{"compound": "AlSbO3", "space_group": "R-3", "method": "r2SCAN+rVV10", "magnetic moment [μB/atom]": 0.0}
{"compound": "AgCdAlTe3", "space_group": "Cm", "method": "HSEsol", "static dielectric constant": 10}
{"compound": "La7Ni16", "space_group": "I-42m", "method": "r2SCAN meta-GGA", "plasma energy in r2SCAN [eV]": 1.79, "resistivity at 300 K of a square wire 8 nm wide in r2SCAN [μΩ cm]": 192.9, "phonon-limited resistivity at 77 K by Ziman's formula in r2SCAN [μΩ cm]": 32.68, "Drude lifetime of the electrons at 300 K in r2SCAN [fs]": 9.2, "rise of the phonon-limited resistivity with temperature at 300 K in r2SCAN [% per K]": 0.348, "ratio of the highest to the lowest resistivity by direction": 1.06}
{"compound": "Cu2ZnSiTe3S", "space_group": "Cm", "method": "Boltzmann equation in r2SCAN", "share of the lattice thermal conductivity that is tunnelling between modes in r2SCAN at 300 K [%]": 1.17, "ratio of the best direction's lattice thermal conductivity to the worst's at 300 K by the Boltzmann equation in r2SCAN": 1.17, "lattice thermal conductivity in its worst direction at 300 K by the Boltzmann equation in r2SCAN [W/(m K)]": 5.55, "mean width of the phonons, as a share of their frequency, in r2SCAN at 300 K [%]": 1.7, "mean lattice thermal conductivity at 300 K by the Boltzmann equation in r2SCAN [W/(m K)]": 6.05}
{"compound": "ZrSnS3", "space_group": "Pnma", "method": "HSE06+D3", "magnetic moment [μB/atom]": 0.0}
{"compound": "orthorhombic neodymium orthoferrite", "method": "r2SCAN meta-GGA", "formation energy [eV/atom]": -2.8, "lab value": "formation enthalpy -1358 kJ/mol, or -2.814 eV/atom (298.15 K, solid-state electrochemical cells and DSC)"}
{"compound": "InTi3N2", "space_group": "P6_3/mmc", "method": "r2SCAN, from the Fermi surface", "mean plasma frequency [eV]": 2.82}
{"compound": "Sc3TaCo4", "space_group": "P4/mmm", "system": "(111) surface", "method": "r2SCAN meta-GGA", "surface energy [J/m2]": 2.1}
{"compound": "Sc5Zr4N10", "space_group": "C2/m", "method": "Meep, on r2SCAN", "wire-grid extinction ratio at 248 nm [dB]": 30.6, "wire-grid transmittance at 248 nm [%]": 46}
{"compound": "rock-salt barium oxide", "method": "Pollmann-Büttner model on r2SCAN+rVV10, with the ions' screening", "binding energy of the direct exciton with the ions' screening [eV]": 0.0375, "radius of the direct exciton with the ions' screening [Å]": 7.9}
{"compound": "BTGS", "space_group": "P321", "system": "carriers: holes", "method": "HSE06 hybrid DFT", "hole mass in HSE06, in the lightest direction [mₑ]": 2.02, "hole mass in HSE06, in the heaviest direction [mₑ]": 15.41, "assured density-of-states mass of the holes in HSE06 [mₑ]": 5.60, "complexity factor of the holes in HSE06": 1.9, "assured complexity factor of the holes in HSE06": 1.9, "least vertical distance from the holes' band to the next, near its edge, in HSE06 [eV]": 0.03}
{"compound": "Sr2FeAl3O8", "space_group": "P2_1", "method": "r2SCAN, with HSE06's ε∞", "largest longitudinal piezoelectric voltage coefficient [mV m/N]": 118.5, "largest coupling of a longitudinal thickness vibration [%]": 9.9, "largest coupling of a shear thickness vibration [%]": 5.0, "largest harvesting figure e31,f²/ε [GPa]": 2.6}